Q: What does DFT (PBEsol) give for intermetallic AuSn2 [Fm-3m, cubic]?
A: The density is 9.689 g/cm³, the mean distance to the nearest neighbour is 2.892 Å, the lattice constant a is 6.678 Å and the mean distance from Sn to its 4 nearest neighbours is 2.892 Å.
Experiment gives AuSn2 (Pbca) a density of 10.168 g/cm³ (296.9 K, specific gravity of alloy at this composition).

Q: What does DFT (PBEsol) give for Fe4MnCoPt4Ni2 [P4mm, tetragonal] (2 + 2 superlattice)?
A: The density is 13.49 g/cm³, the mean distance to the nearest neighbour is 2.564 Å, the lattice constant a is 2.657 Å, the lattice constant c is 43.05 Å, the mean distance from Co to its 12 nearest neighbours is 2.577 Å and the mean distance from Mn to its 12 nearest neighbours is 2.617 Å.

Task: estimate the PET-MAD-S 1.6+D3(BJ) (machine-learned potential) result for Rb2Zn2AsP [P-6m2, hexagonal] (1 + 1 superlattice).
Answer: elastic Debye temperature 283.8 K

Task: estimate the r2SCAN meta-GGA result for intermetallic HfTiNb4 [Amm2, orthorhombic] (1 + 1 superlattice).
Answer: volume 18.5 Å³ per atom

Q: What does HSE06 hybrid DFT give for CsHTe [P21/m, monoclinic]?
A: The volume is 41.3 Å³ per atom.

Task: estimate the HSE06+BSE result for CaMgSn2O6 (calcium magnesium tin oxide) [Amm2, orthorhombic] (1 + 1 superlattice).
Answer: refractive index at 589 nm with excitons 2.025

Task: estimate the r2SCAN meta-GGA result for TaTiSi2 (tantalum titanium silicide) [Pmc21, orthorhombic] (2 + 2 superlattice).
Answer: density 7.930 g/cm³, mean distance to the nearest neighbour 2.481 Å, lattice constant a 3.701 Å, lattice constant b 4.990 Å, lattice constant c 6.462 Å and mean distance from Ti to its 7 nearest neighbours 2.623 Å

Q: What does DFT (PBEsol) give for Mn4BC [Pbcm, orthorhombic] (2 + 2 superlattice)?
A: The theoretical band gap is 0.00 eV.

Task: estimate the PET-OMat-S (machine-learned potential) result for La2PdPtGa2N2 [P-4m2, tetragonal] (1 + 1 superlattice).
Answer: elastic Debye temperature 295.1 K

Q: What does r2SCAN meta-GGA give for Cu4Ge2Se3S3 [Pmm2] (2 + 2 superlattice)?
A: The volume is 19.9 Å³ per atom.

Task: estimate the r2SCAN meta-GGA result for scandium monoantimonide [P63/mmc, hexagonal].
Answer: volume 25.8 Å³ per atom
In experiments on ScSb (Fm-3m), the volume is 25.14 Å³/atom (diffraction).

Q: What does r2SCAN meta-GGA give for TiCo2Al2 [R3m] (remark: doubtful: it includes the strain energy of another functional's geometry)?
A: The formation energy is -0.10 eV per atom.

Task: estimate the DFT (PBEsol) result for SrMg2Cu [Cmcm].
Answer: theoretical band gap 0.00 eV

Q: What does r2SCAN meta-GGA give for In2BrCl [P4/mmm] (1 + 1 superlattice)?
A: The hole mass (harmonic mean over directions) is 0.246 m_e.

Q: What does DFT (PBEsol) give for intermetallic VFeNi2 [P4/mmm, tetragonal] (remark: doubtful)?
A: The net magnetic moment is 0.22 μB per atom.

Q: What does HSE06 hybrid DFT give for ZrSnO4 (zirconium tin oxide) [Pmmn, orthorhombic] (2 + 2 superlattice)?
A: The mean distance from Sn to its 4 nearest neighbours is 2.033 Å.

Q: What does DFT-LDA give for MnCo2Ge [Fm-3m]?
A: The volume is 10.9 Å³ per atom.

Q: What does DFT (PBEsol) give for CaLaTe2 [P4/mmm]?
A: The theoretical band gap is 0.00 eV.

Q: What does PET-OMat-S (machine-learned potential) give for MoSi2-type Cr2Al?
A: The bulk modulus is 106 GPa.

Q: What does HSE06 hybrid DFT give for RuPS [P21/c]?
A: The density is 6.196 g/cm³, the mean distance to the nearest neighbour is 2.229 Å, the lattice constant a is 5.688 Å, the lattice constant b is 5.738 Å, the lattice constant c is 5.760 Å and the β of the conventional cell is 110.6 °.
When it is measured, the density is 6.04 g/cm³ (arsenopyrite type, 298 K, X-ray density).

Task: estimate the DFT (PBEsol) result for γ′-TiCo3.
Answer: volume 11.2 Å³ per atom
When it is measured, the volume is 11.38 Å³/atom (diffraction).

Task: estimate the rev-vdW-DF2 result for W2HfVS8 (tungsten hafnium vanadium sulfide) [Pma2, orthorhombic] (2 + 2 superlattice).
Answer: volume 18.7 Å³ per atom

Q: What does PET-OMat-S+D3(BJ) (machine-learned potential) give for Y2CSe [R3m, rhombohedral]?
A: The bulk modulus is 98 GPa.

Q: What does HSE06 hybrid DFT give for ZrCr2Se (zirconium chromium selenide) [Cmcm, orthorhombic] (remark: not the ground state; doubtful)?
A: The theoretical band gap is 0.00 eV.